| Compound | Symmetry | System | Functional | Remark | Result | lab value |
|---|---|---|---|---|---|---|
| YAg4In | F-43m | -1% biaxial strain in the (001) plane | LDA | - | volume 19 Å³/atom | - |
| Sn5MgO6 | P4mm | at 6 GPa | r2SCAN+D3(BJ) | - | change in volume -12.28 % | - |
| rock-salt lithium chloride | - | +2% biaxial strain in the (001) plane | PBE+D3(BJ) | without LO-TO splitting | highest zone-center phonon frequency 261 cm-1 | LiCl (Fm-3m): highest zone-centre phonon = 201 cm⁻¹ (film, far-infrared transmission) |
| intermetallic AgCu5Sn2 | Pm, #6 | - | PBE | - | formation energy 0.1 eV/atom | - |